B1 lithium chloride
functional: PBE
remark: without LO-TO splitting
highest Γ-point phonon frequency: 172 cm-1
lab value: LiCl (Fm-3m): highest zone-centre phonon 201 cm⁻¹ (film, far-infrared transmission)

LiCu2 (space group P6/mmm)
functional: PBE+D3(BJ)
remark: without LO-TO splitting
highest Γ-point phonon frequency: 364 cm-1

MgHgZn2S4 (space group P3m1)
functional: PET-OMat-S (machine-learned potential)
remark: without LO-TO splitting
highest Γ-point phonon frequency: 364 cm-1

Al2Ru (space group P-3m1, #164), fixed Al2Cu cell
functional: revPBE
remark: without LO-TO splitting
highest Γ-point phonon frequency: 351 cm-1

GaAlNAs (space group P3m1, #156), under biaxial strain of +2% in the (0001) plane
functional: revPBE
remark: without LO-TO splitting
highest Γ-point phonon frequency: 633 cm-1

carborundum (space group R-3m, #166)
functional: PBE
remark: without LO-TO splitting
highest Γ-point phonon frequency: 877 cm-1
lab value: SiC (3-layer polytype, F-43m): highest zone-centre phonon 795 cm⁻¹ (Raman)

Sn2Si3 (space group Cm), +1% biaxial strain in the (001) plane
functional: PBEsol
remark: without LO-TO splitting
highest Γ-point phonon frequency: 460 cm-1

Ga2TeSe (space group P-6m2), +2.4% biaxial strain in the (0001) plane
functional: PET-OMat-S+D3(BJ) (machine-learned potential)
remark: without LO-TO splitting
highest Γ-point phonon frequency: 281 cm-1

TiMoN2 (space group P-6m2)
functional: PBEsol
remark: without LO-TO splitting
highest Γ-point phonon frequency: 650 cm-1

Sn3SiO8 (space group P2, #3)
functional: MACE-MPA-0 (machine-learned potential)
remark: without LO-TO splitting
highest Γ-point phonon frequency: 735 cm-1

MgScS2I (space group I-4m2, #119), fixed MgScSe2I cell
functional: PET-MAD-S 1.6+D3(BJ) (machine-learned potential)
remark: without LO-TO splitting
highest Γ-point phonon frequency: 307 cm-1

ε-indium(II) selenide (space group P-6m2, #187)
functional: LDA
remark: without LO-TO splitting
highest Γ-point phonon frequency: 235 cm-1
lab value: highest zone-centre phonon 226 cm⁻¹ (Raman scattering)